DFT results

Crystal; Space group; Case; Method; Remark; Result; measured
tetragonal Cs₂PdHgBr₆; I4/mmm; -; HSE; -; "theoretical smallest direct gap 2.630 eV; median energy of the optical transitions 7.496 eV"; -
tetragonal Rb₂ZnSnTe₄; I-42m; -1.5% uniaxial strain along [001], other dimensions held; GGA-PBEsol; -; theoretical smallest direct gap 0.970 eV; -
tetragonal CsAgCdS₂; I-4m2; -; evGW0@r2SCAN; -; "theoretical smallest direct gap 2.333 eV; median energy of the optical transitions 7.280 eV"; CsAgCdS2 (alloy, I4/mmm): band gap 2.42 eV (diffuse reflectance)
monoclinic BiSeBr; P2₁/m; -; PBE0; -; "theoretical smallest direct gap 2.978 eV; median energy of the optical transitions 5.520 eV"; BiSeBr (Pnma): smallest direct gap 1.54 eV (film, room-temperature photoluminescence peak)
monoclinic Tl₅Br₄I; C2/m; -; GGA-PBEsol; -; theoretical smallest direct gap 1.822 eV; -
cubic LiLuNiSn; F-43m; -; GGA-PBEsol; -; theoretical smallest direct gap 0.953 eV; -
monoclinic C₃H₉ISn; P2₁/m; -; PBE0; -; theoretical smallest direct gap 5.832 eV; -
rhombohedral Y₂ScGaO₆; R-3; on the lattice of Y2ScAlO6; B1WC; -; "theoretical smallest direct gap 6.120 eV; median energy of the optical transitions 10.15 eV"; -
orthorhombic TiBr₂Cl; Amm2; -; HSE06+D3; -; theoretical smallest direct gap 1.708 eV; -
rhombohedral GaBPAs; R3m; -; M06-SX; -; theoretical smallest direct gap 1.151 eV; -
corundum-type Mg₄Ta₂O₉; -; P-3c1 order with 50% unlike pairs; LDA; -; theoretical smallest direct gap 4.159 eV; -
C2N2Te3; Pnma; +3.6% biaxial strain in the (100) plane; HSEsol; -; theoretical smallest direct gap 2.315 eV; -
Ca3SiO5; I4/mcm; -; HSE; -; theoretical smallest direct gap 5.871 eV; -
K4HF3; Pm-3m; -; GW (G₀W₀@r2SCAN); -; theoretical smallest direct gap 8.576 eV; -
cubic Li₉NO₃; Pm-3m; -; HSE; -; "theoretical smallest direct gap 4.486 eV; median energy of the optical transitions 9.930 eV"; -
trigonal SrPbTeO₆; P312; -; HSE; -; theoretical smallest direct gap 3.548 eV; -
BSe; R-3m; -; r²SCAN; -; theoretical smallest direct gap 3.281 eV; -
LuHO2; P21/m; on the lattice of DyHO2; HSE; -; theoretical smallest direct gap 5.404 eV; -
triclinic C₁₆H₂₂Br₆F₂N₂Si; P-1; -; HSE06+D3; -; theoretical smallest direct gap 3.641 eV; -
Sr5S4Se; C2/m; -; HSE; -; theoretical smallest direct gap 3.705 eV; -
monoclinic AgGaSe₂O₈; C2/m; -; HSE; -; theoretical smallest direct gap 3.400 eV; -
monoclinic P₃AsS₆; P2₁/m; on the lattice of Sb3AsS6; r2SCAN+D3(BJ); doubtful: the gap is so narrow that the bands may be crossed or inverted; theoretical smallest direct gap 0.425 eV; -
tetragonal NaInGa₄Se₈; P-42m; -; BLYP; -; theoretical smallest direct gap 0.556 eV; -
trigonal ZrSiC₂; P3m1; -; HSE06@PBE; -; theoretical smallest direct gap 0.925 eV; -